Fe3GaSi2 [P6/mmm] by r²SCAN -> ΔE_f -0.21 eV atom⁻¹
Co4Ca3Si4 [#217] by r²SCAN -> ΔE_f -0.51 eV atom⁻¹
AcAs [#225] by r2SCAN+rVV10 -> ΔE_f -1.78 eV atom⁻¹
Mo4Ta [#139] by r²SCAN -> ΔE_f -0.12 eV atom⁻¹
ReSc3O [#63] by r²SCAN -> ΔE_f -1.31 eV atom⁻¹
YAuSi [P63/mmc] by r²SCAN -> ΔE_f -0.92 eV atom⁻¹
Tc3ReY2 [#194] by r²SCAN -> ΔE_f -0.18 eV atom⁻¹
Mg3SeS2 [#9] by r²SCAN -> ΔE_f -1.59 eV atom⁻¹
Rb2NaGaF6 [Fm-3m] by HSE -> ΔE_f -2.94 eV atom⁻¹
2H-silver cobaltite by r2SCAN+U -> ΔE_f -0.94 eV atom⁻¹
Ti3CBi [#221] by r²SCAN -> ΔE_f -0.44 eV atom⁻¹
Si3As2O9 [P63/m] by HSE06+D3 -> ΔE_f -2.29 eV atom⁻¹
double perovskite OsCaBa2O6 by r²SCAN -> ΔE_f -2.53 eV atom⁻¹
digold sulfide [#224] by r²SCAN -> ΔE_f -0.11 eV atom⁻¹
kesterite-type copper zinc tin selenide by HSE -> ΔE_f -0.53 eV atom⁻¹ [measured: formation enthalpy = -392 kJ/mol (calorimetry of direct synthesis from the elements)]
Au2YLa [#38] by r²SCAN -> ΔE_f -0.91 eV atom⁻¹
Ba2PtAl [Amm2] by r²SCAN -> ΔE_f -0.61 eV atom⁻¹
Pd2InAl [Fm-3m] by r²SCAN -> ΔE_f -0.67 eV atom⁻¹
tetragonal yttrium(III) phosphate by r2SCAN0 -> ΔE_f -3.38 eV atom⁻¹
SnScNaO4 [#26] by r2SCAN+rVV10 -> ΔE_f -2.66 eV atom⁻¹
tantalum disulphide [#187] by r2SCAN+rVV10 -> ΔE_f -1.21 eV atom⁻¹ [measured: TaS2 (phase not stated): formation enthalpy = -354 kJ/mol (298.15 K)]
Sn2TlLa [#123] by r2SCAN+rVV10 -> ΔE_f -0.59 eV atom⁻¹
RuMn4Ge [#65] by r²SCAN -> ΔE_f -0.13 eV atom⁻¹
strontium trisulfide [#41] by r2SCAN+rVV10 -> ΔE_f -1.22 eV atom⁻¹
Tl2Te3O7 [#2] by r²SCAN -> ΔE_f -1.04 eV atom⁻¹
wurtzite-derived Zn2PN3 by r2SCAN+rVV10 -> ΔE_f -0.60 eV atom⁻¹
Ir2In3 [P-3m1] by r²SCAN -> ΔE_f -0.23 eV atom⁻¹
Rb2Ge2S5 [C2/c] by r2SCANh -> ΔE_f -0.94 eV atom⁻¹
TlDy3S [#62] by r2SCAN+rVV10 -> ΔE_f -1.20 eV atom⁻¹
Sc3LiS4 [#65] by r²SCAN -> ΔE_f -2.09 eV atom⁻¹
Co3(BO3)2 [Pnnm] by HSE -> ΔE_f -1.98 eV atom⁻¹
PtSc2Ge [#225] by r²SCAN -> ΔE_f -0.97 eV atom⁻¹